Simulation summary

Li4Nb4S7O [Cm]
functional: DFT-r2SCAN
volumetric mass density: 4.389 g/cm^3
average distance from each atom to its closest neighbor: 2.395 Å
unit cell dimension a: 26.14 Å
b: 3.299 Å
cell length c: 5.741 Å
∠(a, c) of the conventional cell: 102.1 °

Ba2CuP2O8 [C2/m], (001)-oriented surface, 13.2 Å thick film
functional: DFT-HSE06
remark: not the ground state
net magnetic moment μ: 0.1 μB per atom

MgPt5Pd2 [C2/m], In substitutional on Pd, on 1 of 8 sublattice sites
functional: HSE12s
electronic density of states near the Fermi level (within about 0.4 eV): 0.600 states/eV per atom

ZnAlAsS [R3m], (11-20)-oriented surface, 7.8 Å thick film
functional: N12
ionization potential (IP): 5.4 eV

AlB2-type VB2
functional: HSEsol
electronic density of states near the Fermi level (within about 0.4 eV): 0.284 states/eV per atom

CoNi3Si8 [Fmmm], neutral Si on the Ni site (site 1 of 2), 24-atom supercell, elemental reference states
functional: DFT (LDA)
remark: doubtful: it includes the strain energy of another functional's geometry
formation enthalpy: 3.3 eV

Rb2Ba3Cu2Sb2S10 [P-1], As substitutional on S (next to 1 Sb), on 1 of 20 sublattice sites
functional: DFT-HSE06
unit cell dimension a: 7.442 Å
b: 8.927 Å
cell length c: 9.404 Å
mean separation between the doped site and its nearest neighbour (NN): 2.563 Å
atomic volume change ΔΩ/Ω_0: 1.670 %

Ta3B2 [P4/mbm], Au substitutional on Ta (12-fold site), on 1 of 18 sublattice sites
functional: DFT-HSE06
substitution energy E_sub: 1.9 eV

ZrSnS3Se [Cm], Br substitutional on S (site 4 of 6), Br doping level: 16.7%
functional: DFT-r2SCAN
electronic density of states near the Fermi level (within about 0.4 eV): 0.168 states/eV per atom

GaAl2AsSb2 [I-4m2]
functional: HISS
calculated direct gap E_g,dir: 1.364 eV
m_h* (harmonic average over directions): 0.189 m_e

Ga2SeS, Sb substituting for Se in a sheet, 1 in 8
functional: DFT-HSE06
remark: doubtful
ionization potential (IP): 6.2 eV

Mg2Cd4S5Te [Cm]
functional: DFT-HSE06
mean interatomic distance between sulfur and its 4 nearest neighbouring atoms: 2.540 Å

ScPbIO6 [P312], (11-20)-oriented surface, 5.4 Å thick film
functional: DFT-HSE06
calculated bandgap energy: 3.5 eV

AgNi2Cu2 [Fmm2]
functional: PBEsol+DMFT
maximum long-time d-shell magnetic moment in the paramagnetic phase: 0.340 μ_B
max. instantaneous d moment: 1.017 μ_B
quasiparticle mass renormalization: 2.161

InGa3P3As [R3m], neutral As-on-In antisite, 32-atom cell
functional: DFT-HSE06
calculated maximum bandgap in the neighbourhood of the Fermi energy: 0.734 eV
calculated energy separation between the highest filled and lowest empty states: 0.734 eV

Fe2Pd4SeS3 [Cm]
functional: DFT-PBEsol
mean interatomic distance between selenium and its 7 nearest neighbouring atoms: 2.543 Å
mean interatomic distance between sulfur and its 7 nearest neighbouring atoms: 2.476 Å

CuHg2GaTe4 [I-42m], Sb substituting for Te, 1 in 16
functional: DFT-r2SCAN
unit cell dimension a: 6.220 Å
cell length c: 12.86 Å
mean distance between the dopant and its 4 nearest neighbours: 2.650 Å
atomic volume change ΔΩ/Ω_0: -0.365 %

BaCuPS4 [I-4], neutral Cu vacancy, 28-atom cell, from the pure elements
functional: PET-OMat-S (machine-learned potential)
formation enthalpy: 0.2 eV

L12 TiAl3, Si substitutional on Al, on 1 of 48 sublattice sites
functional: TM
electronic density of states near the Fermi level (within about 0.4 eV): 0.539 states/eV per atom

TiGeO4 [Pmmm], Hf substituting for Ti (site 1 of 2), 1 in 8
functional: DFT (LDA)
remark: doubtful: it includes the strain energy of another functional's geometry
substitution energy E_sub: -0.8 eV

Sc3HfCo4 [Pmmm], neutral Sc-on-Hf antisite, 32-atom cell, from the pure elements
functional: DFT-r2SCAN
formation enthalpy: 0.4 eV

Ta2W3Mo4 [P-3m1], (11-20)-oriented surface, 8.9 Å thick film
functional: DFT-r2SCAN
γ_surf: 3.2 J/m2

Ag2H2OFI [P21], Cl substitutional on F, on 1 of 4 sublattice sites
functional: DFT-r2SCAN
unit cell dimension a: 4.995 Å
b: 7.887 Å
cell length c: 6.262 Å
mean distance between the dopant and its 2 nearest neighbours: 2.053 Å
atomic volume change ΔΩ/Ω_0: 7.843 %

MgO [Ibam], P substituting for O (site 2 of 3), 1 in 24
functional: CAM-B3LYP
remark: doubtful
calculated maximum bandgap in the neighbourhood of the Fermi energy: 4.787 eV
observed: undoped MgO (Fm-3m): band gap 7.8 eV

HfS [I41md], (100)-oriented surface, 11.8 Å thick film
functional: DFT-r2SCAN
ionization potential (IP): 4.2 eV

MgCu2GeSe4 [I-42m], neutral Cu on the Mg site, 32-atom supercell, elemental reference states
functional: MACE-MPA-0 (machine-learned potential)
formation enthalpy: 1.9 eV

Cu3In2GaSe6 [C2], Mn substitutional on Cu (site 2 of 4), on 1 of 6 sublattice sites
functional: DFT-HSE06
remark: doubtful: the moment doesn't fit the electron count, so bands are partly filled on this k-mesh
calculated maximum bandgap in the neighbourhood of the Fermi energy: 0.762 eV
calculated energy separation between the highest filled and lowest empty states: 0.000 eV
total spin magnetic moment of the cell: 4.5 μ_B
maximum site-projected spin moment: 4.409 μ_B

MgCd2Zn3O6 [Pm], neutral Zn on the Cd site (site 1 of 2), 24 atoms per supercell
functional: DFT-HSE06
calculated maximum bandgap in the neighbourhood of the Fermi energy: 2.018 eV
calculated energy separation between the highest filled and lowest empty states: 2.018 eV

LaNiSiN [P4/nmm], P substitutional on N, on 1 of 8 sublattice sites
functional: DFT-PBEsol
substitution energy E_sub: 1.7 eV

Ni3In [P63/mmc], V substituting for Ni, 1 in 18
functional: MACE-MPA-0 (machine-learned potential)
substitution energy E_sub: 0.0 eV

Mn2Co3Si [Cmmm]
functional: DFT-HSE06
electronic density of states near the Fermi level (within about 0.4 eV): 0.356 states/eV per atom
spin polarization near E_F: -16.97 %
maximum site-projected spin moment: 3.618 μ_B

RbBi2Br7 [P-1], (010)-oriented surface, 9.1 Å thick film
functional: DFT-HSE06
calculated bandgap energy: 3.8 eV